Simulation summary

Compound; Symmetry; Case; lab value; Method; Remark; Result
gallium(II) sulfide; -; nanosheet, εyy = +6%, other strain components zero, y in-plane and ⊥ shortest lattice vector; -; PBE; without LO-TO splitting; highest optical phonon frequency at Γ 337 cm^-1
wurtzite aluminum nitride; -; (0001) biaxial strain, ε = -0.75%; unstrained AlN (P63mc): volume 10.43 Å³/atom (diffraction); LDA; -; V/N 10.0 Å^3/atom
HfZrSi2O8; #38; -; -; HSE06@PBE; -; computed min. direct gap 4.783 eV
HfZrN2; P4/mmm; +3% biaxial strain in the (001) plane, other dimensions held; -; PBE; -; lowest Γ-point phonon frequency excluding acoustic modes (imaginary reported as negative) 154.7 cm^-1
HfW2N3; #10; -; -; AM05; doubtful: it includes the strain energy of another functional's geometry; formation energy per atom -0.49 eV atom⁻¹
platinum disulfide; #58; -; PtS2 (P-3m1): volume 18.26 Å³/atom (diffraction); MACE-MPA-0 (machine-learned potential); doubtful: it relaxed to a cell whose proportions differ from the given one's by over 8%; V/N 18.3 Å^3/atom
Ti3Nb2WN6; Cmmm; -; -; PET-OMat-S (machine-learned potential); -; lowest Γ-point phonon frequency excluding acoustic modes (imaginary reported as negative) -212.1 cm^-1
ordered W0.5Mo0.5S2; -; nanosheet, in-plane strain: +1%, biaxial; -; PBE; -; "strain energy per atom 2.801 meV/atom; mean in-plane 2D stress (positive = tensile) 1.633 N/m"